DFT results

1. ZrTi2Ni3Si3 (P3m1, no. 156), on the lattice of ZrTi2Pt3Si3: r²SCAN (remark: without LO-TO splitting) maximum zone-center phonon frequency (no LO-TO splitting) 278 cm-1
2. B3 BeTe: PBEsol (remark: without LO-TO splitting) maximum zone-center phonon frequency (no LO-TO splitting) 473 cm-1; vs measured: BeTe (F-43m): highest zone-centre phonon 461 cm⁻¹ (film, Raman scattering)
3. Mg2CoSn (P63/mmc), +2% uniaxial strain along [11-20], other dimensions held: PBEsol (remark: without LO-TO splitting) maximum zone-center phonon frequency (no LO-TO splitting) 282 cm-1
4. Mg5ZnTe6 (P-31m), +2% uniaxial strain along [0001], other dimensions held: PBEsol (remark: without LO-TO splitting) maximum zone-center phonon frequency (no LO-TO splitting) 276 cm-1
5. ordered VSi0.75Ge0.25 (R3, no. 146): HSE06 (remark: without LO-TO splitting) maximum zone-center phonon frequency (no LO-TO splitting) 469 cm-1
6. PdSnSb2 (Cmmm, no. 65): HSE06 (remark: without LO-TO splitting) maximum zone-center phonon frequency (no LO-TO splitting) 188 cm-1
7. RbAgTe (P-6m2, no. 187): r²SCAN (remark: without LO-TO splitting) maximum zone-center phonon frequency (no LO-TO splitting) 133 cm-1
8. La6Te4SO (C2/m), at 4 GPa: PBEsol (remark: without LO-TO splitting) maximum zone-center phonon frequency (no LO-TO splitting) 301 cm-1
9. ZrCo2Zn (I4/mmm), on the lattice of VCo2Zn: PBEsol (remark: without LO-TO splitting) maximum zone-center phonon frequency (no LO-TO splitting) 306 cm-1
10. BaBe2PAs (I4mm, no. 107): SevenNet-0 (machine-learned potential) (remark: doubtful: it relaxed to a cell whose proportions differ from the given one's by over 8%; without LO-TO splitting) maximum zone-center phonon frequency (no LO-TO splitting) 515 cm-1
11. CdHg2Zn2Se5 (R3m), on the lattice of CdHg2Zn2S5: PET-OMAD-S (machine-learned potential) (remark: without LO-TO splitting) maximum zone-center phonon frequency (no LO-TO splitting) 273 cm-1
12. HfSn2S6 (R-3, no. 148): rVV10 (remark: without LO-TO splitting) maximum zone-center phonon frequency (no LO-TO splitting) 311 cm-1
13. Mg2HgZn3O6 (P3m1): SevenNet-l3i5 (machine-learned potential) (remark: without LO-TO splitting) maximum zone-center phonon frequency (no LO-TO splitting) 574 cm-1
14. Sn2GeSSe5 (P3m1, no. 156): rVV10 (remark: without LO-TO splitting) maximum zone-center phonon frequency (no LO-TO splitting) 279 cm-1
15. HgGeF6 (R-3): r²SCAN (remark: without LO-TO splitting) maximum zone-center phonon frequency (no LO-TO splitting) 630 cm-1
16. HfSe2Cl2 (P-1, no. 2): r²SCAN+D3(BJ) (remark: without LO-TO splitting) maximum zone-center phonon frequency (no LO-TO splitting) 320 cm-1